Simulation summary

At the rev-vdW-DF2 level, YSc2N3 [Immm] shows a heat of formation of -2.1 eV atom⁻¹.
At the r2SCAN level, YAl3Ga2N6 [P3m1] shows a heat of formation of -1.0 eV atom⁻¹.
At the PBE level, ZrTi3Si4 [Pm] shows a heat of formation of -0.8 eV atom⁻¹.
According to r2SCAN, orthorhombic trichromium dicarbide (remark: doubtful: it includes the strain energy of another functional's geometry) has a heat of formation of 0.0 eV atom⁻¹. In experiments on it, the formation enthalpy is -81.1 kJ/mol (298 K, adiabatic oxygen combustion calorimetry).
At the PBE+U level, EuNi2Ga [Pnma] shows a heat of formation of -0.3 eV atom⁻¹.
At the LDA level, WMoS2Te2 [P3m1] shows a heat of formation of -0.6 eV atom⁻¹.
According to PET-OMat-S (machine-learned potential), SrGaGeH [P3m1] has a heat of formation of -0.5 eV atom⁻¹.
According to PET-MAD-S 1.6 (machine-learned potential), Ga2AlN2Sb [Cm] has a heat of formation of -0.4 eV atom⁻¹.
At the r2SCAN level, Ni4SiGe [P-6m2] shows a heat of formation of -0.3 eV atom⁻¹.
At the PBEsol+D3(BJ) level, CaSnBi2 [P4/mmm] (remark: doubtful: it includes the strain energy of another functional's geometry) shows a heat of formation of -0.5 eV atom⁻¹.
At the PBE level, Ni8Ge3Si5 [Cm] (remark: doubtful: it includes the strain energy of another functional's geometry) shows a heat of formation of -0.4 eV atom⁻¹.
At the PET-OMat-S (machine-learned potential) level, AgCuNiSn [F-43m] shows a heat of formation of 0.1 eV atom⁻¹.
At the PBE level, PbZnSe2 [R-3m] (remark: doubtful: it includes the strain energy of another functional's geometry) shows a heat of formation of -0.4 eV atom⁻¹.
According to SevenNet-0 (machine-learned potential), Mn3Co2Ni [P-3m1] has a heat of formation of 0.0 eV atom⁻¹.
According to SevenNet-l3i5 (machine-learned potential), ScInGa2O6 [R3] has a heat of formation of -2.2 eV atom⁻¹.
At the PET-OMat-S (machine-learned potential) level, Hg2ZnTe3 [Imm2] shows a heat of formation of -0.3 eV atom⁻¹.
At the SevenNet-l3i5 (machine-learned potential) level, AuCu9Ga2 [P3m1] shows a heat of formation of 0.0 eV atom⁻¹.
According to r2SCAN, SiZr3O8 [Pmmm] has a heat of formation of -3.1 eV atom⁻¹.
According to PBEsol, MgZn4S3Se2 [R3m] has a heat of formation of -0.9 eV atom⁻¹.
According to PBEsol, In3GaP4 [R3m] has a heat of formation of -0.2 eV atom⁻¹.
According to PBEsol, Ga2Al3P4As [Imm2] has a heat of formation of -0.5 eV atom⁻¹.
According to r2SCAN, stannous oxide [Pmn2_1] (remark: doubtful: it includes the strain energy of another functional's geometry) has a heat of formation of -1.3 eV atom⁻¹. When SnO (romarchite, P4/nmm) is measured, the formation enthalpy is -285.8 kJ/mol.
At the PET-MAD-S 1.6 (machine-learned potential) level, Ga7InN8 [Cmmm] shows a heat of formation of -0.1 eV atom⁻¹.
According to PET-MAD-S 1.6 (machine-learned potential), Ta3ZrC4 [Cmmm] has a heat of formation of -0.8 eV atom⁻¹.
At the r2SCAN level, Sr2HfZrO6 [P4/mmm] (remark: doubtful: it includes the strain energy of another functional's geometry) shows a heat of formation of -3.7 eV atom⁻¹.
According to PBEsol, In2Ga [Cmcm] has a heat of formation of 0.0 eV atom⁻¹.
According to PBE, Au5Sn [R32] has a heat of formation of 0.0 eV atom⁻¹. As measured, it has a formation enthalpy of -34.8 kJ/mol (ζ′, hcp).
According to PET-MAD-S 1.6 (machine-learned potential), Ge2BiSb3Te8 [C222] has a heat of formation of 0.0 eV atom⁻¹.
At the PBE+U level, NiI3O9 [P3] shows a heat of formation of -0.8 eV atom⁻¹.
According to PBE, Re2Si [I4/mmm] (remark: doubtful: it includes the strain energy of another functional's geometry) has a heat of formation of -0.2 eV atom⁻¹.
At the rev-vdW-DF2 level, ferrous sulfide [P4/nmm] shows a heat of formation of -0.6 eV atom⁻¹. When FeS (α, P-62c) is measured, the formation enthalpy is -23.9 kcal/mol (298 K).
At the PBEsol level, Fe9CoPtPd [Pm] shows a heat of formation of 0.0 eV atom⁻¹.